DFT results

At the rev-vdW-DF2 level, Sc2Ga2AlN5 [R3m] (on the lattice of Sc2In2AlN5) shows a theoretical direct gap Eg,dir of 1.253 eV.
According to HSE06, sodium manganese arsenide (NaMnAs) [P4/nmm] has a theoretical direct gap Eg,dir of 1.901 eV and a largest single-site spin moment (m_max) of 4.097 μ_B. Experimentally, it has an ordered moment of 4 μB (tetragonal Cu2Sb-type, powder, for Mn, neutron diffraction).
At the HSE06 level, 2H-tin disulfide [P-3m1] (+0.5% axial strain in the [1-100] direction) shows a theoretical direct gap Eg,dir of 2.344 eV. Experiment gives unstrained SnS2 (CdI2 type, P-3m1) a smallest direct gap of 2.88 eV (single crystal, forbidden direct transitions, optical absorption).
According to RPBE, ordered CsSnCl₁.₅Br₁.₅ [P-4m2] has a theoretical direct gap Eg,dir of 0.883 eV. In the lab, CsSnCl1.5Br1.5 (alloy, Pm-3m) shows a band gap of 2.26 eV (diffuse reflectance).
At the PBEsol level, ordered In₀.₆Al₀.₂Ga₀.₂As [Cm] (remark: doubtful: the gap is so narrow that the bands may be crossed or inverted) shows a theoretical direct gap Eg,dir of 0.095 eV.
At the PBEsol level, ordered W₀.₅Mo₀.₅Te₂ [P-3m1] ((0001) in-plane biaxial strain of +1.6%, no out-of-plane cell relaxation) shows a theoretical direct gap Eg,dir of 0.796 eV.
According to HSE06@PBE, sodium zinc oxide (Na₂Zn₂O₃) [P2₁/c] has a theoretical direct gap Eg,dir of 2.799 eV.
At the HSE06@PBE level, barium zirconium tin oxide (Ba₂ZrSnO₆) [Fm-3m] (at 8 gigapascals) shows a theoretical direct gap Eg,dir of 6.566 eV. When BaZr0.5Sn0.5O3 (alloy, Pm-3m) at ambient pressure is measured, the band gap is 4.2 eV (UV-vis diffuse reflectance at room temperature).